Simulation summary

## tetragonal TaSbO5 (I4mm)
MACE-MPA-0+D3(BJ) (machine-learned potential) results
mean atomic volume: 18.8 Å³/atom

## monoclinic Mo3VS7Se (Cm), at 6 GPa
GFN1-xTB (tight binding) results
mean atomic volume: 15.7 Å³/atom

## ThSbTe (P4/nmm), +0.5% biaxial strain in the (001) plane
r2SCAN meta-GGA results
mean atomic volume: 30.4 Å³/atom

## monoclinic HfWO4 (Pc), +1.6% biaxial strain in the (010) plane
PET-MAD-S 1.6 (machine-learned potential) results
mean atomic volume: 11.1 Å³/atom

## trigonal Te (P3121), at 6 GPa
vdW-DF-C09 results
mean atomic volume: 28.6 Å³/atom
measured: Te (P3221) at ambient pressure: volume = 33.77 Å³/atom (diffraction)

## hexagonal ordered Ta0.2Nb0.8P (P-6m2)
r2SCAN meta-GGA results
mean atomic volume: 15.9 Å³/atom

## Ga4TeSe3 (P3m1)
PET-OMAD-S+D3(BJ) (machine-learned potential) results
mean atomic volume: 24.1 Å³/atom

## HfSnS4 (Cmmm), -2.4% biaxial strain in the (001) plane
DFT (PBEsol) results
mean atomic volume: 21.9 Å³/atom

## cubic HgSO4 (mercuric sulfate) (F-43m), at 6 GPa
PET-MAD-S 1.6+D3(BJ) (machine-learned potential) results
mean atomic volume: 22.7 Å³/atom
measured: HgSO4 (Pmn21) at ambient pressure: volume = 12.65 Å³/atom (diffraction)

## monoclinic Y2NiTiO6 (P2_1/c)
PBE+U results
mean atomic volume: 11.5 Å³/atom

## tetragonal KYZr2O6 (P4/mmm)
r2SCAN meta-GGA results
mean atomic volume: 13.8 Å³/atom

## hexagonal TaMo3As4 (P-6m2), +2% uniaxial strain along [0001]
PET-MAD-S 1.6 (machine-learned potential) results
mean atomic volume: 16.6 Å³/atom

## orthorhombic WPt (Pmma), -3% biaxial strain in the (100) plane
CHGNet 0.3.0 (machine-learned potential) results
mean atomic volume: 15.3 Å³/atom

## tetragonal KAgCl2 (potassium dichloroargentate) (P4/mmm)
PET-OMat-S (machine-learned potential) results
mean atomic volume: 26.7 Å³/atom

## AlB4P5 (Cm)
PET-OMAD-S (machine-learned potential) results
remark: doubtful: the cell isn't fully relaxed
mean atomic volume: 13.0 Å³/atom

## tetragonal Cu2CN2 (I4/mmm), -2.25% biaxial strain in the (100) plane
vdW-DF-cx results
mean atomic volume: 12.0 Å³/atom

## Li2TaNbO6 (P4/m)
DFT (PBE) results
mean atomic volume: 11.6 Å³/atom

## orthorhombic TiMoSi2 (Pmm2)
DFT (PBEsol) results
mean atomic volume: 14.3 Å³/atom

## trigonal ScGe2SbSe5 (P3m1), +3% uniaxial strain along [1-100]
rev-vdW-DF2 results
mean atomic volume: 24.5 Å³/atom

## tetragonal Bi2TiAlO6 (P4/mmm)
DFT (PBE) results
mean atomic volume: 11.9 Å³/atom

## monoclinic Ta2WCN2 (Pm), -2.4% biaxial strain in the (010) plane
PET-MAD-S 1.6 (machine-learned potential) results
mean atomic volume: 11.0 Å³/atom

## trigonal TaWMoC3 (P3m1)
r2SCAN meta-GGA results
mean atomic volume: 10.6 Å³/atom

## SnSi2Ge3 (I-4m2), +2% biaxial strain in the (001) plane
DFT-LDA results
mean atomic volume: 23.2 Å³/atom

## orthorhombic ordered Hf0.5Ti0.5Ge (Pmma), -1.2% uniaxial strain along [001]
DFT (PBE) results
mean atomic volume: 17.8 Å³/atom

## Zn5Se2Te3 (C2/m)
PET-OMAD-S (machine-learned potential) results
mean atomic volume: 21.1 Å³/atom

## monoclinic Al3As2Sb (Cm)
r2SCAN meta-GGA results
mean atomic volume: 25.0 Å³/atom

## Ti2P2As3I3 (Cm), +1.5% uniaxial strain along [010]
PBE+D3(BJ) results
mean atomic volume: 24.4 Å³/atom

## monoclinic ZrPtAs2Br2 (Pm)
rev-vdW-DF2 results
mean atomic volume: 23.4 Å³/atom

## tetragonal InSnTe2 (P4/mmm), -0.5% biaxial strain in the (001) plane
r2SCAN meta-GGA results
mean atomic volume: 31.2 Å³/atom

## tetragonal ordered AlP0.8As0.2 (I-4)
DFT (PBEsol) results
mean atomic volume: 20.9 Å³/atom

## CdS (P63mc), -1.5% uniaxial strain along [0001]
DFT (PBEsol) results
mean atomic volume: 24.5 Å³/atom
measured: unstrained CdS (F-43m): volume = 24.81 Å³/atom (diffraction)

## TiSiO4 (I41md)
MACE-MPA-0 (machine-learned potential) results
mean atomic volume: 9.3 Å³/atom